Computed values

GdCBr [C2/m, No. 12] / r²SCAN+rVV10 / mean atomic volume: 22 Å³ per atom
NbVPd4 [Pmmm] / r2SCAN / mean atomic volume: 15 Å³ per atom
Ti4VSiSb2 [I4/mcm] / r2SCAN / mean atomic volume: 17 Å³ per atom
Au2LaCaSb2 [P63/mmc, No. 194] / r²SCAN+rVV10 / mean atomic volume: 26 Å³ per atom
CsAgPaTe3 [P21/m] / r²SCAN+rVV10 / mean atomic volume: 38 Å³ per atom
Ga2ZnY3 [P4/mmm, No. 123] / r2SCAN / mean atomic volume: 23 Å³ per atom
TiCs2F7 [C2/c, No. 15] / r2SCAN / mean atomic volume: 18 Å³ per atom
C10H2N4O8Pb3 [C2/c, No. 15] / r²SCAN+rVV10 / mean atomic volume: 13 Å³ per atom [lab value: volume = 13.23 Å³/atom (273 K, diffraction)]
IrRh3Na4Se8 [R-3m, No. 166] / r2SCAN / mean atomic volume: 20 Å³ per atom
SrLaTe2 [P-3m1] / r²SCAN+rVV10 / mean atomic volume: 35 Å³ per atom
Sc14ZrTi [Amm2] / r2SCAN / mean atomic volume: 24 Å³ per atom
Ga2Sc [P6/mmm, No. 191] / r2SCAN / mean atomic volume: 17 Å³ per atom [lab value: Ga2Sc (Imma): volume = 18.06 Å³/atom (diffraction)]
Mn2FeSe4 [C2/m] / r2SCAN / mean atomic volume: 20 Å³ per atom
Hg2P2O7·2H2O [P-1, No. 2] / r2SCAN / mean atomic volume: 11 Å³ per atom [lab value: volume = 11.19 Å³/atom (diffraction)]
Sr5Zr3F22 [P21212] / r2SCAN / mean atomic volume: 14 Å³ per atom [lab value: volume = 13.49 Å³/atom (diffraction)]
MnPbNaCl6 [C2, No. 5] / r²SCAN+U+rVV10 / mean atomic volume: 26 Å³ per atom